[r2SCANh] magnesium ferrite (space group Imma): bulk modulus B = 190 GPa; vs experimental value: MgFe2O4 (spinel, Fd-3m): bulk modulus 170.5 GPa (300 K, powder XRD equation of state)
[HSE06, corrected for spin-orbit coupling] cadmium antimonide (space group Pbca): ΔH_f = -0.10 eV/atom; vs experimental value: formation enthalpy -14.4 kJ/mol, or -0.0746 eV/atom (298 K)
[r2SCAN] rock-salt lutetium nitride: lattice parameter along the a axis = 4.753 Å; vs experimental value: a = 4.766 Å (rock-salt)
[PBE] anti-ReO3 copper(I) nitride: theoretical minimum direct band gap = 0.75 eV; vs experimental value: Cu3N (Pm-3m): smallest direct gap 1.77 eV (direct Tauc gap, N-rich film sputtered in N2+Ar at 3.5 Pa, surface oxidised, transmission)
[OFR2] orthorhombic cobalt monophosphide: orientation-averaged shear modulus G = 118 GPa, Young's modulus (isotropic average) = 296 GPa, Poisson's ratio of a randomly oriented polycrystal = 0.257, C11 = 369 GPa, C12 = 138 GPa, C13 = 125 GPa
[vdW-DF2] rock-salt rubidium fluoride: lattice parameter along the a axis = 5.732 Å; vs experimental value: a = 5.652 Å (fcc, 298 K)
[r2SCAN0] hexagonal vanadium diboride: C33 = 612 GPa, C44 = 260 GPa, C66 = 324 GPa
[r2SCANh, Reuss's bound, as under hydrostatic pressure] barium manganese fluoride (space group Cmc21): bulk modulus B = 55 GPa
[PBE0] AuI (space group P42/ncm): lattice parameter along the a axis = 4.791 Å, cell parameter along the c axis = 14.310 Å; vs experimental value: a = 4.35 Å (AuI type, tetragonal)
[r2SCAN+D4] Sr2(VO)3(SeO3)5 (space group Pnma): theoretical minimum direct band gap = 1.86 eV
[revPBE+D3] HoFeO3 (space group Pnma) (remark: 4f levels left out): theoretical minimum direct band gap = 0.62 eV; vs experimental value: band gap 2.07 eV (orthorhombic GdFeO3-type perovskite, powder, 300 K, UV-Vis-NIR absorption)
[RPBE] dysprosium orthoferrite (space group Pnma): static dielectric constant κ = 54.7; vs experimental value: static permittivity 24.2 (along b, 2 K, LCR meter at 27 kHz)
[r2SCANh] Heusler GaNi2Ti (space group Fm-3m): volume = 12.3 Å³/atom; vs experimental value: volume 12.71 Å³/atom (diffraction)
[HSE06 with spin-orbit coupling] CoP2 (space group P21/c), on the r2SCAN structure: theoretical band gap E_g = 0.77 eV; vs experimental value: band gap 0.34 eV (powder, temperature dependence of resistivity)
[vdW-DF-cx] FeO4Sb2 (space group P42/mbc) (remark: without LO-TO splitting): highest optical phonon frequency at Γ = 632 cm^-1; vs experimental value: highest zone-centre phonon 709 cm⁻¹ (polarised Raman)
[rVV10] skutterudite LaRu4Sb12: bulk modulus B = 87 GPa; vs experimental value: bulk modulus 98 GPa
[r2SCAN+U, at 300 K with vibrations] EuMnO3 (space group Pnma): volume = 11.5 Å³/atom; vs experimental value: volume 11.67 Å³/atom (diffraction)
[r2SCANh] Ag2I3O11V (space group Pbca), on the r2SCAN+rVV10 structure: theoretical minimum direct band gap = 1.75 eV
[AM05] diamond (carbon): orientation-averaged shear modulus G = 531 GPa, Young's modulus (isotropic average) = 1146 GPa, Poisson's ratio of a randomly oriented polycrystal = 0.0780, C11 = 1075 GPa, C12 = 141 GPa, C13 = 141 GPa; vs experimental value: shear modulus 533.4 GPa (diamond, isotropic average), Young's modulus 1143 GPa (diamond, polycrystal, 300 K, CVD diamond), Poisson's ratio 0.069 (diamond), C11 1079 GPa (diamond, single crystal, 298 K, adiabatic), C12 125.2 GPa (diamond)
[r2SCAN+D4] B3HLiNaO8Si (space group P21/c): volume = 9.7 Å³/atom; vs experimental value: volume 9.90 Å³/atom (298 K, diffraction)
[r2SCANh] Bi2WO6 (space group Pca21), on the r2SCAN structure: theoretical band gap E_g = 3.26 eV
[revPBE+D3] Pd2ZrGa (space group Fm-3m): volume = 15.9 Å³/atom
[revPBE] L12 scandium trialuminide: lattice parameter along the a axis = 4.130 Å; vs experimental value: a = 4.104 Å (cubic)
[RPBE] CoSb3 (space group Im-3): v_L = 4.57 km/s, transverse sound velocity = 2.75 km/s, Debye temp. = 312 K; vs experimental value: longitudinal speed of sound 4623 m/s, or 4.623 km/s (skutterudite, 298 K), transverse speed of sound 2.83 km/s (skutterudite, 298 K, 99% dense), Debye temperature 307 K (from the speed of sound)